cristobalite-like boron phosphate (+1% biaxial strain in the (100) plane) was studied in r²SCAN (remark: doubtful), where its distance from phosphorus to the closest atom in its first coordination shell equals 1.528 Å and its longest P–neighbour distance in the first coordination sphere equals 1.529 Å. Within PBEsol, niccolite (nickel arsenide) (+1.5% uniaxial strain along [0001], other dimensions held) (remark: without LO-TO splitting) is found to have a highest Γ-point phonon frequency of 277 cm^-1. CoB (Pm-3m) was studied in LAK, where its cell volume per atom equals 7.6 Å³/atom. Measurements on CoB (Pnma) find a volume of 7.86 Å³/atom (diffraction). B2 IrAl (-1.5% biaxial strain in the (001) plane) was studied in r²SCAN, where its lowest zone-center optical phonon frequency (negative if imaginary) equals 298.7 cm^-1. Mg2Zn (Fm-3m) was studied in PET-MAD-S 1.6 (machine-learned potential), where its cell volume per atom equals 22.2 Å³/atom. Within PBEsol, 3C-silicon carbide (F-43m) (+2% uniaxial strain along [110], other dimensions held) is found to have a hole conductivity effective mass (directional harmonic mean) of 0.487 m₀, an E_strain of 5.773 meV per atom and a longitudinal stress in uniaxial tension (+) or compression (−) of 9.571 GPa. When unstrained SiC (3C, F-43m) is measured, the hole mass is 0.45 m_e. cubic boron arsenide (F-43m) (+1.2% uniaxial strain along [111]) was studied in PBEsol, where its a-axis lattice constant equals 4.793 Å, its crystal density equals 5.173 g/cm³, its mean nearest-neighbour (NN) spacing equals 2.071 Å, its distance from boron to the closest atom in its first coordination shell equals 2.071 Å, its longest B–neighbour distance in the first coordination sphere equals 2.087 Å and its average strain perpendicular to the loading direction equals -0.125 %. Experiment gives unstrained BAs (F-43m) a density of 5.22 g/cm³. Experiment gives unstrained BAs (zincblende, F-43m) a = 4.78 Å (298 K). K3AgBr4 (Pm-3m) was studied in r²SCAN (remark: doubtful), where its hole conductivity effective mass (directional harmonic mean) equals 0.881 m₀. ordered Ga0.5Al0.5P (P3m1) (-1% biaxial strain in the (0001) plane) was studied in PBEsol on HSE06 bands + spin-orbit coupling, where its spherically averaged electron mobility μn (300 K) equals 435.4 cm² V⁻¹ s⁻¹, its mean mobility of electrons parallel to the strained plane at T = 300 K equals 407.5 cm² V⁻¹ s⁻¹, its electron drift mobility at 300 K, perpendicular to the strain plane equals 491.1 cm² V⁻¹ s⁻¹, its hole mobility at 300 K averaged over x, y and z equals 184.4 cm² V⁻¹ s⁻¹, its average μh in the strain plane at 300 K equals 216.0 cm² V⁻¹ s⁻¹ and its hole drift mobility perpendicular to the plane of strain (T = 300 K) equals 121.1 cm² V⁻¹ s⁻¹. Within rev-vdW-DF2, zinc-blende indium phosphide (-1.5% uniaxial strain along [001]) is found to have a cell volume per atom of 26.3 Å³/atom. When unstrained InP (F-43m) is measured, the volume is 25.41 Å³/atom (diffraction). Within PBEsol, strontium nitride hydride (R-3m) is found to have a bulk elastic modulus of 44 GPa. Within PBEsol, lanthanum yttrium oxide (P3m1) is found to have a cell volume per atom of 14.6 Å³/atom. B1 lithium fluoride (-1% biaxial strain in the (111) plane) was studied in PBEsol0, where its calculated minimum direct band gap equals 12.23 eV. Experiment gives unstrained LiF (rock salt, Fm-3m) a band gap of 13.7 eV (mostly low-temperature values). Within Stillinger-Weber (force field), zinc-blende ZnS (F-43m) (+1.5% biaxial strain in the (001) plane) is found to have an E_strain of 2.251 meV per atom and a mean in-plane stress σ∥ (positive = tensile) of 1.216 GPa. calcite lutetium borate (R-3c) was studied in PBEsol, where its Debye temperature ΘD from the average sound velocity equals 460.0 K. Within r²SCAN, HfNbSi2 (R-3m) is found to have an elastic modulus C13 of 115.3 GPa, an elastic modulus C33 of 185.4 GPa, an elastic modulus C44 of 104.7 GPa, an orientationally averaged unscreened plasma frequency of 4.132 eV, a ħω_p,ab of 4.332 eV and a c-axis Drude plasma frequency of 3.698 eV. Within PBEsol, ScGaAlN3 (I4mm) (remark: doubtful) is found to have a mean high-frequency relative permittivity of 9.900 and a n_avg (long-wavelength limit, mean over directions) of 3.146. CaPd2P2 (I4/mmm) was studied in PBE, where its density of states N(E) averaged over approximately EF ± 0.2 eV equals 0.375 states/eV per atom. zinc-blende boron phosphide (F-43m) (at 12 GPa) was studied in PBEsol, where its average electron effective mass equals 0.30 m₀. In experiments on BP (zincblende, F-43m) at ambient pressure, the electron mass is 0.67 m_e (300 K). Within GFN1-xTB (tight binding), SiGe (Pmma) (-1% biaxial strain in the (001) plane) is found to have an E_strain of 1.748 meV per atom and a mean in-plane stress σ∥ (positive = tensile) of -1.216 GPa. Within PBEsol, Heusler ScAu2Al (remark: without LO-TO splitting) is found to have a highest Γ-point phonon frequency of 238 cm^-1. Within PBE, B3 zinc oxide is found to have a hole conductivity effective mass (directional harmonic mean) of 0.379 m₀. Measurements on ZnO (wurtzite, P63mc) find a hole mass of 0.59 m_e (single value). Within PBEsol, titanium (Fm-3m) is found to have a density of states N(E) averaged over approximately EF ± 0.2 eV of 1.654 states/eV per atom, a Fermi velocity averaged over the Fermi surface of 3.551 10⁵ m/s, an orientationally averaged unscreened plasma frequency of 6.029 eV and a direction-averaged ρλ of 5.263 10⁻¹⁶ Ω m². Measurements on Ti (P63/mmc) find a plasma energy of 2.52 eV (Drude fit by eye to infrared optical constants). Within LDA, CrB-type vanadium monoboride is found to have a cell volume per atom of 8.7 Å³/atom. In the lab, VB (Cmcm) shows a volume of 9.16 Å³/atom (295 K, diffraction). Au2InSn (P-6m2) (on the lattice of Au2AgSn) was studied in LDA, where its density of states N(E) averaged over approximately EF ± 0.2 eV equals 0.282 states/eV per atom and its Fermi velocity averaged over the Fermi surface equals 11.18 10⁵ m/s. α-tin (+1.5% biaxial strain in the (110) plane) was studied in PBEsol, where its cell volume per atom equals 35.7 Å³/atom. Experimentally, unstrained Sn (Fd-3m) has a volume of 34.19 Å³/atom (diffraction). C49 TiSi2 (Cmcm) was studied in PBEsol, where its bulk elastic modulus equals 141 GPa. In experiments on TiSi2 (Fddd), the bulk modulus is 148.9 GPa (single crystal, Hill average of Nakamura's measured elastic constants). Within PBE+D3(BJ), In (I4/mmm) is found to have a cell volume per atom of 26.3 Å³/atom. Measurements on it find a volume of 26.02 Å³/atom (diffraction). Within WC, MgCu2 (P6/mmm) is found to have an elastic modulus C13 of 51.28 GPa, an elastic modulus C33 of 122.6 GPa, an elastic modulus C44 of 30.75 GPa, a VRH Poisson's ratio of 0.307, an aggregate compressional wave velocity VP of 5.020 km s⁻¹ and a speed of sound (shear waves, polycrystal) of 2.649 km s⁻¹. B2 ScCu (Pm-3m) was studied in PET-OMat-S (machine-learned potential), where its formation enthalpy equals -0.27 eV atom⁻¹. Within r²SCAN, L12 Ni3Ge (at 12 GPa) (remark: doubtful) is found to have an electrical resistivity at 300 K of 32.2 micro-ohm cm. antimony thiophosphate (I-4) was studied in PBEsol, where its cell volume per atom equals 23.0 Å³/atom. Measurements on SbPS4 (P-1) find a volume of 25.58 Å³/atom (293 K, diffraction).